- monoclinic LiAlSe2O8 (#12): SevenNet-0+D3(BJ) (machine-learned potential) volume 11.4 Å³/atom
- Y2ZrN3 (P-3m1): PBEsol volume 13.3 Å³/atom
- ZrNi2Si2 (I4/mmm), -1.5% biaxial strain in the (110) plane: HSE06 volume 13.3 Å³/atom; vs experiment: unstrained ZrNi2Si2 (I4/mmm): volume = 13.61 Å³/atom (diffraction)
- ErGeS (P4/nmm): r2SCAN volume 20.5 Å³/atom
- YHg2 (P6/mmm): LDA volume 22.2 Å³/atom; vs experiment: volume = 23.23 Å³/atom (diffraction)
- hexagonal Sc4AlGaN2 (#187): r2SCAN volume 15.9 Å³/atom
- trigonal Mg2Y3In (#164): PBEsol volume 26.0 Å³/atom
- orthorhombic Ti2HfSn (#63): HSE06 volume 19.0 Å³/atom
- InB3As2Sb2 (P-4m2): PET-MAD-S 1.6 (machine-learned potential) volume 19.1 Å³/atom
- tetragonal NiAg2 (#139): AM05 volume 14.5 Å³/atom
- monoclinic RbKSb2S4 (#5), +0.8% biaxial strain in the (001) plane: r2SCAN+SOC volume 32.0 Å³/atom
- In2AlGaSe6 (P1): vdW-DF2 volume 30.7 Å³/atom
- orthorhombic SrCu3Ag2 (#44): HSE06 volume 18.8 Å³/atom
- tetragonal SrGaN (#129): LDA volume 17.6 Å³/atom
- Ti4TaNbMo6 (Cm): r2SCAN volume 16.2 Å³/atom
- tetragonal VZn2Ga (#123): r2SCAN volume 13.7 Å³/atom
- scheelite-type BaMoO4 (#88): PBEsol volume 16.4 Å³/atom; vs experiment: volume = 16.67 Å³/atom (298 K, diffraction)
- RbKZnO2 (I4mm): r2SCAN volume 21.6 Å³/atom
- orthorhombic WNbRuNi (#47): r2SCAN volume 14.3 Å³/atom
- tetragonal BeGaAlTe4 (#82), -0.8% biaxial strain in the (001) plane: PET-MAD-S 1.6+D3(BJ) (machine-learned potential) volume 28.1 Å³/atom
- hexagonal MoTe2, +2.25% uniaxial strain along [1-100]: r2SCAN+rVV10 volume 26.1 Å³/atom; vs experiment: unstrained MoTe2 (P63/mmc): volume = 24.96 Å³/atom (diffraction)
- monoclinic In2Ga2AsSbP2 (#6): r2SCAN volume 25.6 Å³/atom
- LaNiZn4 (P-6m2): r2SCAN volume 16.9 Å³/atom
- orthorhombic Al4TiSnO10 (#38): LDA volume 10.4 Å³/atom